Simulation summary

Ni₃CuAl₂ (P3m1), -1.2% biaxial strain in the (11-20) plane by EAM (force field) (remark: doubtful: it relaxed to a cell whose proportions differ from the given one's by over 8%) -> V/N 12.6 Å3/atom
C₃H₅N₅ (P2₁/c), at 2 GPa by PET-OMat-S+D3(BJ) (machine-learned potential) -> V/N 8.0 Å3/atom [lab value: C3H5N5 (P21/c) at ambient pressure: volume 9.01 Å³/atom (298 K, diffraction)]
ordered Ta₀.₆Nb₀.₄C (Immm), +1.5% biaxial strain in the (010) plane by GGA-PBEsol -> V/N 11.3 Å3/atom
TaNb₅C₆ (R32), -1% biaxial strain in the (0001) plane by PET-MAD-S 1.6 (machine-learned potential) -> V/N 12.9 Å3/atom
Cu₄In₂SnSb (Pm) by r²SCAN -> V/N 18.0 Å3/atom
Ti3VMo4Pd4 (Amm2) by r²SCAN -> V/N 15.2 Å3/atom
ordered Hf₀.₅Zr₀.₅Nb₂MoC₃ (Pm) by GGA-PBEsol -> V/N 12.3 Å3/atom
ordered In₀.₅Al₀.₅As (P3m1), -1% biaxial strain in the (11-20) plane by LAK -> V/N 26.2 Å3/atom
Zr₃Co₂Cu₃ (P6̄2m) by GGA-PBEsol -> V/N 15.2 Å3/atom
Ge₄Si₃C (R3m), -1.5% biaxial strain in the (11-20) plane by GFN1-xTB (tight binding) -> V/N 20.4 Å3/atom
LaInHgS₃ (Cmcm) by GGA-PBEsol -> V/N 27.0 Å3/atom
MoWCoNi₂Si₄ (P1) by SevenNet-l3i5 (machine-learned potential) (remark: doubtful: it relaxed to a cell whose proportions differ from the given one's by over 8%) -> V/N 14.2 Å3/atom
GeSi₈C (R3m), -1.5% uniaxial strain along [11-20] by GGA-PBEsol -> V/N 18.2 Å3/atom
HfSiO₄ (P4̄m2) by GGA-PBEsol -> V/N 9.9 Å3/atom [lab value: HfSiO4 (I41/amd): volume 10.73 Å³/atom (diffraction)]
SrCaFeN2 (C2/m), -2.25% uniaxial strain along [100] by GGA-PBEsol -> V/N 16.7 Å3/atom
BaCuO₆I (P312) by GGA-PBEsol -> V/N 14.7 Å3/atom
Fe₆Ga₂N (Fm3̄m) by r²SCAN -> V/N 11.6 Å3/atom
Zr₄Au (C2/m) by PET-OMAD-S (machine-learned potential) -> V/N 21.0 Å3/atom
Ge₂H₂Cl₄ (P2₁/c) by DFT-LDA -> V/N 20.0 Å3/atom
C₄H₅N₃O₂ (P1), at 2 GPa by rVV10 (remark: doubtful: it relaxed to a cell whose proportions differ from the given one's by over 8%) -> V/N 8.4 Å3/atom [lab value: C4H5N3O2 (P1) at ambient pressure: volume 9.69 Å³/atom (105 K, diffraction)]
In9GaPb2 (P4/mmm), +1.5% biaxial strain in the (010) plane by r²SCAN -> V/N 27.1 Å3/atom
ordered La₂Ni₂GeAs₀.₅P₀.₅ (Imm2) by r²SCAN -> V/N 20.5 Å3/atom
Nb₃Pt₄ (I4/mmm) by r²SCAN -> V/N 16.6 Å3/atom
CTe₂ (R3̄c), at 1 GPa by PET-OMAD-S+D3(BJ) (machine-learned potential) -> V/N 21.9 Å3/atom
Ni4Mo3WSe16 (C2) by r²SCAN -> V/N 19.2 Å3/atom
Cs₂KYBr₆ (I4/mmm) by HSE -> V/N 41.7 Å3/atom
Ba2CuAg3O4 (C2/m), +1.2% biaxial strain in the (001) plane by r²SCAN -> V/N 18.2 Å3/atom
Cu₃CS₄ (I4̄2m), -1% uniaxial strain along [001] by r²SCAN -> V/N 15.3 Å3/atom
Ge2S2SeTe (Pm), +1% biaxial strain in the (100) plane by rev-vdW-DF2 -> V/N 23.2 Å3/atom
Cd₃SbBr₃ (Pm) by GGA-PBEsol -> V/N 36.4 Å3/atom
Ce₂PdIn₈ (P4/mmm), -1.5% uniaxial strain along [100] by GGA-PBEsol -> V/N 23.5 Å3/atom
wurtzite InAs by TM -> V/N 28.1 Å3/atom [lab value: InAs (F-43m): volume 27.79 Å³/atom (diffraction)]